Computed values

| formula | symmetry | case | method | remark | result | expt. |
|---|---|---|---|---|---|---|
| GaBaSbO | P6₃mc | - | r2SCAN+rVV10 | - | mean atomic volume 25.7 Å³/atom | - |
| Al₃Ac₃Y₂O₁₂ | Ia-3d | - | r2SCAN meta-GGA | - | incompressibility 141 GPa | - |
| Mn4GeSb | P4mm | - | r2SCAN meta-GGA | - | theoretical density 6.62 g cm⁻³; E_hull (compound itself excluded from the hull) 25 meV/atom; atomisation energy per atom 3.38 eV/atom; electronic DOS g(E_F) 0.38 per eV per atom | - |
| In₂TlKSe₄ | P4/mcc | - | r2SCAN+rVV10 | - | theoretical density 5.86 g cm⁻³; E_hull (compound itself excluded from the hull) 1 meV/atom; atomisation energy per atom 3.30 eV/atom | - |
| GaKAs₄ | Pnma | - | r2SCAN meta-GGA | - | enthalpy of formation -0.41 eV/atom | - |
| Fe2Al3 | I4/mmm | - | r2SCAN meta-GGA | - | root mean square Fermi velocity 2.80 10⁵ m/s; Drude plasma frequency for E ∥ a 3.44 eV; ω_p,b 3.44 eV; ω_p (E ∥ c) 1.66 eV | - |
| ScSeS | C2/m | - | r2SCAN meta-GGA | - | G 34 GPa; Young's modulus 89 GPa | - |
| CdLi₂GeO₄ | Pmn2₁ | - | r2SCAN meta-GGA | - | mean atomic volume 11.7 Å³/atom | volume = 11.65 Å³/atom (diffraction) |
| PbW₄Ta | P4/nmm | - | r2SCAN meta-GGA | - | mean atomic volume 18.6 Å³/atom | - |
| Ni₆NbZr | Pmm2 | (121) surface, non-spin-polarized | DFT (PBEsol) | - | γ_surf 2.51 J m⁻² | - |
| Nb₃GaO₉ | Pc | - | r2SCAN meta-GGA | - | mean atomic volume 11.7 Å³/atom | - |
| MgCaCl₄ | P2/m | - | r2SCAN+rVV10 | - | mean atomic volume 24.2 Å³/atom | - |
| NiYO₃ | Pnma | - | r2SCAN meta-GGA | - | mean atomic volume 10.5 Å³/atom | - |
| Hf₃TeSe | I4mm | - | r2SCAN+rVV10, with faces that a learned potential relaxed and DFT didn't | - | energy of formation of a 5 nm nanocrystal based on surface slabs optimised with an ML potential instead of DFT -0.730 eV/atom | - |
| Ti₂Pb₃O₇ | Pmm2 | - | r2SCAN+rVV10 | - | incompressibility 67 GPa | - |
| SnHgCu₂TeSe₃ | Cm | - | r2SCAN+rVV10 | - | mean atomic volume 25.6 Å³/atom | - |
| Ti₅CN₃ | R-3m | - | r2SCAN meta-GGA | - | theoretical density 5.10 g cm⁻³; E_hull (compound itself excluded from the hull) 84 meV/atom; atomisation energy per atom 6.59 eV/atom; electronic DOS g(E_F) 0.55 per eV per atom | - |
| Cu₂₃Ca₆ | Fm-3m | H in an interstitial position | r2SCAN meta-GGA | in a cell of 29 atoms | binding energy of a single interstitial H atom 1.07 eV; relaxation volume Ω_rel of an interstitial hydrogen atom -5.3 Å3 | - |
| ZrSc₃N₄ | Cmmm | - | r2SCAN+rVV10 | - | G 178 GPa; Young's modulus 425 GPa | - |
| Zn5SbO7F | P213 | - | HSE06 hybrid DFT | - | mean atomic volume 11.4 Å³/atom | - |
| Nb₂ZrC₂ | R-3m | - | r2SCAN meta-GGA | - | incompressibility 227 GPa | - |
| Ga₂La₄O | I4/mmm | - | r2SCAN+rVV10 | - | theoretical density 6.15 g cm⁻³; E_hull (compound itself excluded from the hull) 77 meV/atom; atomisation energy per atom 4.93 eV/atom; electronic DOS g(E_F) 0.63 per eV per atom | - |
| ZnMo₃Si₅ | P6₁22 | - | r2SCAN meta-GGA | - | theoretical density 6.72 g cm⁻³; atomisation energy per atom 4.99 eV/atom; electronic DOS g(E_F) 0.421 per eV per atom | - |
| Ho2W3O12 | R-3c | - | r2SCAN meta-GGA | 4f moments left out | magnetic moment per atom 0.00 μB/atom | - |